First-principles data

formula, space group, system, method, remark, result, observed
Zr2VMoGa2, "P-4m2, no. 115", -, PBEsol, without LO-TO splitting, highest-frequency Γ mode without LO–TO splitting 270 cm-1, -
PbTiF6, "Fm-3m, no. 225", -, HISS, -, calculated Eg 5.99 eV, -
paraelectric BaAl2O4, -, -, LDA, -, average electronic part of the relative permittivity 3.043; long-wavelength index of refraction (isotropic average) 1.744; Δn (ne − no) 0.011, BaAl2O4 (P63): refractive index 1.683 (at 589 nm)
ilmenite LiNbO3, -, -, r2SCAN, without LO-TO splitting, highest-frequency Γ mode without LO–TO splitting 790 cm-1, "highest zone-centre phonon 738 cm⁻¹ (powder, Raman scattering)"
Ga2O3, "R-3, no. 148", at a pressure of 9 GPa, r2SCAN, -, (V − V0)/V0 -4.309 %, -
brookite (TiO2), -, -, PBEsol, -, cell volume per atom 10.6 Å3/atom, volume 10.72 Å³/atom (diffraction)
GaB2P3, "Imm2, no. 44", -, rVV10, -, cell volume per atom 14.5 Å3/atom, -
Cs2SrOsO6, "Fm-3m, no. 225", -, r2SCAN, -, CBM effective mass 0.87 m0, -